First-principles data

DFT (r2SCAN) run on monoclinic LaGeF7 (P21/c, no. 14) finished: volume per atom = 14.7 Å³/atom
DFT (r2SCAN) run on Zr2FeRh (Fm-3m) finished: volume per atom = 17.2 Å³/atom
DFT (r2SCAN) run on CuMgF4 (I4/mcm) finished: volume per atom = 10.4 Å³/atom
r2SCAN+rVV10 run on monoclinic C14H8N2 (C2/c, no. 15) finished: volume per atom = 9.9 Å³/atom; vs experiment: volume 10.88 Å³/atom (223 K, diffraction)
DFT (r2SCAN) run on Li4Ge2F (Cmmm) finished: volume per atom = 13.7 Å³/atom
DFT (r2SCAN) run on tetragonal Mn-Fe-Zn compound MnFeZn2 (P4mm, no. 99) finished: volume per atom = 13.5 Å³/atom
DFT (r2SCAN) run on Bi2Ti2O7 (Ima2) finished: volume per atom = 13.0 Å³/atom
DFT (r2SCAN) run on AgAu3InGa (P21/m) finished: volume per atom = 18.2 Å³/atom
DFT (r2SCAN) run on tetragonal Hf-Cu-Au compound HfCuAu (I4mm, no. 107) finished: volume per atom = 16.7 Å³/atom
r2SCAN+rVV10 run on Na2InNp3Te6 (C2/m) finished: volume per atom = 33.6 Å³/atom
r2SCAN+rVV10 run on monoclinic potassium praseodymium thulium telluride K3Pr2TmTe6 (C2/m, no. 12) finished: volume per atom = 36.3 Å³/atom
r2SCAN+U run on monoclinic strontium zinc cobalt fluoride SrZnCo2F8 (P2/m, no. 10) finished: volume per atom = 13.2 Å³/atom
DFT (r2SCAN) run on orthorhombic V-Pd-Pt compound V2PdPt5 (Pbam, no. 55) finished: volume per atom = 14.8 Å³/atom
DFT (r2SCAN) run on tetragonal niobium nickel germanide Nb9Ni4Ge (I4/mcm, no. 140) finished: volume per atom = 15.5 Å³/atom
DFT (r2SCAN) run on rhombohedral Sc-Rh-Zn-In compound Sc4RhZn2In (R-3m, no. 166) finished: volume per atom = 18.9 Å³/atom
DFT (r2SCAN) run on hexagonal Hf-Nb-Sn compound HfNb6Sn6 (P6/mmm, no. 191) finished: volume per atom = 20.9 Å³/atom